First-principles data

1. Cu2ZnSnS3Se in C2: SevenNet-l3i5+D3(BJ) (machine-learned potential) Hill shear modulus 20.61 GPa, Hill-averaged Young's modulus 56.38 GPa, highest phonon frequency at q = 0 for the cell used in the calculation 324.7 1/cm, energy relative to the P1 ordering with 50% unlike pairs 0.649 meV atom⁻¹, ν (Hill average) 0.368, polycrystalline longitudinal sound velocity 4.457 km/s
2. Ba2ZrNbO6 in Fm-3m: PBEsol ν (Hill average) 0.265, polycrystalline longitudinal sound velocity 6.817 km/s, shear sound speed (polycrystalline) 3.854 km/s, Debye temperature (elastic) 525.2 K
3. Sn3Ge in P-4m2, (001) plane strained biaxially by -1.6%: PET-OMAD-S (machine-learned potential) frequency of the lowest Γ-point optical mode (negative values denote imaginary frequencies) 37.24 1/cm
4. tetragonal CsO2 in I4/mmm, (001) plane strained biaxially by -2%: LDA volume 20.1 Å^3/atom [experimental value: unstrained CsO2 (I4/mmm): volume 24.55 Å³/atom (diffraction)]
5. Pd2GeSi in P21/m: PBE K_0 129 GPa
6. Cs2HgSe in P4/mmm, P4/mmm ordering, 33% unlike pairs: PBEsol D_calc 5.862 g/cm³, average nearest-neighbour interatomic distance 3.593 Å
7. B20 MnSi in P213: SCAN (remark: doubtful: it includes the strain energy of another functional's geometry) formation energy from the elements -0.38 eV/atom [experimental value: formation enthalpy -60.7 kJ/mol, or -0.315 eV/atom (298 K)]
8. CdZnSe2 in P3m1: LDA formation energy from the elements -0.57 eV/atom
9. SiO2 in P6222, at 10 GPa: PET-MAD-S 1.6 (machine-learned potential) volume 12.8 Å^3/atom [experimental value: SiO2 (P6222) at ambient pressure: volume 13.23 Å³/atom (diffraction)]
10. orthorhombic PdGe: PET-OMat-S (machine-learned potential) formation energy from the elements -0.45 eV/atom
11. CaGa2 in P6/mmm: PBEsol volume 21.3 Å^3/atom
12. Ge4S2SeTe in Cm, uniaxial [001] strain of +1.5%: HSE06@PBE calculated min. direct gap 0.597 eV
13. W3VSe2Te6 in Pm: LDA (remark: doubtful: it includes the strain energy of another functional's geometry) formation energy from the elements -0.28 eV/atom
14. Hf2PtNiSi4 in Pm: SCAN electronic DOS in a window of about ±0.2 eV centered on the Fermi energy 0.298 states/eV per atom
15. VTaCSi in R3m: LDA volume 12.4 Å^3/atom
16. Ta4B3 in R3m: r2SCAN (remark: doubtful: it includes the strain energy of another functional's geometry) formation energy from the elements -0.54 eV/atom
17. Ta3VO10 in Pm, pressurized to 15 GPa: optB88-vdW+U calculated energy gap 1.95 eV
18. wurtzite MgTe, (0001) plane strained biaxially by -3.6%: LDA volume 31.6 Å^3/atom [experimental value: unstrained MgTe (P63mc): volume 32.42 Å³/atom (diffraction)]
19. Pb2TiSnO6 in P4/mmm: PBEsol volume 12.8 Å^3/atom
20. SrCaTi2O6 in Cmcm, (001) plane strained biaxially by +1%: PBEsol volume 11.7 Å^3/atom
21. Co7GeSi in P3m1: PBE formation energy from the elements -0.14 eV/atom
22. Hf2Ti6CN3 in C2/m, uniaxial [100] strain of -3%: PBEsol volume 12.9 Å^3/atom
23. rock-salt MgS, sheared by +1.8% between the [001] and [110] axes: GW (G0W0 from PBE) calculated energy gap 4.03 eV
24. Ta2Ru2CN3 in C2/m: r2SCAN electronic DOS in a window of about ±0.2 eV centered on the Fermi energy 0.407 states/eV per atom
25. GdCu in Pm-3m: PBE Fermi velocity averaged over the Fermi surface 4.219 10⁵ m/s, highest spin moment of any atom 6.813 μB
26. Ta in Fm-3m: SevenNet-l3i5 (machine-learned potential) volume 18.8 Å^3/atom [experimental value: Ta (P-421m): volume 18.34 Å³/atom (diffraction)]
27. MnCo3PbGa3 in R3, (0001) plane strained biaxially by -1%: PET-OMat-S (machine-learned potential) (remark: doubtful: it relaxed to a cell whose proportions differ from the given one's by over 8%) volume 14.6 Å^3/atom
28. NbW3O8 in Cmmm, uniaxial [001] strain of +3%: vdW-DF-cx calculated energy gap 0.00 eV
29. ZrTi2FeNi2 in P21/m, (001) plane strained biaxially by -1%: PET-OMAD-S (machine-learned potential) strain energy per atom 1.964 meV atom⁻¹, average in-plane stress (tensile positive) -2.229 GPa
30. MnHfO3 in R3c, +0.75% biaxial strain in the (0001) plane: PBEsol+U highest spin moment of any atom 4.581 μB
31. NaCoBiO4 in P4322: PBE+U volume 13.5 Å^3/atom
32. NiO in R-3m: PBE (remark: doubtful) formation energy from the elements -0.67 eV/atom [experimental value: formation enthalpy -239.7 kJ/mol (powder, 298 K, experimental value from Kubaschewski's thermochemical tables)]